Simulation summary

- intermetallic Li₂ScNbRh₄ (space group No. 166): PBE unit-cell edge length a 4.376 Å, unit-cell parameter c 21.33 Å, volumetric mass density 7.936 g/cm^3, mean nearest-neighbor separation 2.626 Å
- Ba₂ZnSb₂ (barium zinc antimonide) (space group No. 72), biaxial ε_∥ = -1%, (001) plane: PBEsol strain energy per atom 1.971 meV/atom, average in-plane stress (tensile positive) -0.899 GPa
- Cr₄GaAlC₂ (chromium gallium aluminum carbide) (space group No. 187): LDA formation energy from the elements -0.23 eV per atom
- WCrN₂ (tungsten chromium nitride) (space group No. 156), fixed WMoN₂ cell: LDA spin polarization near E_F -4.31 %, maximum atom-resolved spin moment 1.581 μB
- V₂SnCGe₂ (space group No. 156): LDA density of electronic states g(E) within roughly 0.2 eV on either side of the Fermi level 0.756 states/eV per atom
- PbSnO₃ (lead tin oxide) (space group No. 38), uniaxially strained by -2% along [001]: r2SCAN calculated bandgap energy 1.64 eV; vs measured: unstrained PbSnO3 (Fd-3m): band gap 2.8 eV (powder, UV-vis diffuse reflectance)
- intermetallic SnBi (space group No. 119), biaxial ε_∥ = +3.6%, (100) plane: PBEsol softest optical mode frequency at q = 0 (negative if unstable) 16.68 cm^-1
- intermetallic LaIn₃ (space group No. 221): r2SCAN bulk modulus B 55 GPa
- LaFeO₃ (lanthanum iron oxide) (space group No. 160): revTPSS average volume per atom 12.1 A^3/atom; vs measured: LaFeO3 (Pnma): volume 12.10 Å³/atom (50 K, diffraction)
- Cs₄AgF₅ (cesium silver fluoride) (space group No. 12): SevenNet-l3i5 (machine-learned potential) softest optical mode frequency at q = 0 (negative if unstable) 33.94 cm^-1
- 2H-MoTe₂ (space group No. 194), uniaxially strained by +3.6% along [1-100]: r²SCAN+rVV10 hole effective mass (harmonic mean over directions) 1.190 m_e, strain energy per atom 11.43 meV/atom, σ_uniaxial (tensile > 0) 3.875 GPa
- SiN₂O₇ (space group No. 176): PBEsol (remark: doubtful) density of electronic states g(E) within roughly 0.4 eV on either side of the Fermi level 0.395 states/eV per atom
- IrCo5 (space group Cmmm), -2% uniaxial strain along [100]: MACE-MPA-0 (machine-learned potential) average volume per atom 11.6 A^3/atom
- CsLaSn₂O₆ (cesium lanthanum tin oxide) (space group No. 121): PBEsol average volume per atom 13.9 A^3/atom
- Y₂Ga₂AlN₅ (yttrium gallium aluminum nitride) (space group No. 166), fixed Y₂Sc₂AlN₅ cell: PBEsol mean nearest-neighbor separation 2.245 Å, average of the 6 shortest interatomic distances from the Ga site 2.234 Å
- WMo₂ReS₈ (tungsten molybdenum rhenium sulfide) (space group No. 44): PBE+D3(BJ) unit-cell edge length a 3.140 Å, unit-cell parameter b 24.11 Å, unit-cell parameter c 5.445 Å, volumetric mass density 6.595 g/cm^3, mean nearest-neighbor separation 2.395 Å, distance from molybdenum to the closest atom in its first coordination shell 2.398 Å
- WMoS2Se2 (space group Pm): r2SCAN calculated bandgap energy 0.99 eV; vs measured: WMoS2Se2 (alloy, P63/mmc): optical gap 1.74 eV (nanostructure, UV-Vis absorbance)
- intermetallic Mn₂FeCo (space group No. 47): SevenNet-l3i5 (machine-learned potential) (remark: doubtful: it relaxed to a cell whose proportions differ from the given one's by over 8%) average volume per atom 10.6 A^3/atom
- ordered Zr₀.₂Ti₀.₈N (space group No. 87), biaxial ε_∥ = -1%, (001) plane: PBEsol average volume per atom 9.7 A^3/atom
- PtBrCl (space group Cc): rev-vdW-DF2 (remark: doubtful) hole effective mass (harmonic mean over directions) 1.721 m_e
- ordered Ge₀.₁₂₅Si₀.₈₇₅ (space group No. 115), biaxial ε_∥ = -1%, (001) plane: PBE unit-cell edge length a 3.858 Å, unit-cell parameter c 11.09 Å, volumetric mass density 2.709 g/cm^3, mean nearest-neighbor separation 2.370 Å, distance from silicon to the closest atom in its first coordination shell 2.363 Å, maximum first-shell bond length around silicon 2.404 Å
- intermetallic FePtNi₆ (space group No. 123): PBEsol bulk modulus B 232 GPa
- NaAg3I4 (space group P-43m): HSE06@PBE calculated E_g^dir 2.895 eV
- BaSrTi₂O₆ (barium strontium titanium oxide) (space group No. 38), uniaxially strained by +0.75% along [001]: PET-MAD-S 1.6 (machine-learned potential) average volume per atom 12.5 A^3/atom
- PbHfO3 (space group Pnma): PBEsol ΔE (vs. Pm-3m phase) -32.96 meV/atom
- ZrS2 (space group Fm-3m): r²SCAN+rVV10 (remark: doubtful: the gap is so narrow that the bands may be crossed or inverted) calculated E_g^dir 0.168 eV
- MoSSe (space group No. 187), P-6m2 ordered phase, 30% dissimilar pairs: PET-OMAD-S+D3(BJ) (machine-learned potential) average volume per atom 17.4 A^3/atom
- α-CdSO₄: PW91 electron effective mass 0.43 m_e
- MgGaAlO4 (space group Imma), +2% biaxial strain in the (001) plane: PET-OMAD-S (machine-learned potential) average volume per atom 10.2 A^3/atom
- zabuyelite (Li2CO3) (space group C2/c): PBE static k value 5.4; vs measured: static permittivity 4.9 (291 K, at 200 kHz)
- NbSe₂ (niobium selenide), 2D sheet, uniaxial strain ε_xx = +2%, x ∥ shortest lattice vector: rev-vdW-DF2 density of electronic states g(E) within roughly 0.2 eV on either side of the Fermi level 0.702 states/eV per atom
- FeCoNi2 (space group Pmm2), -1% uniaxial strain along [001]: MACE-MPA-0 (machine-learned potential) average volume per atom 11.2 A^3/atom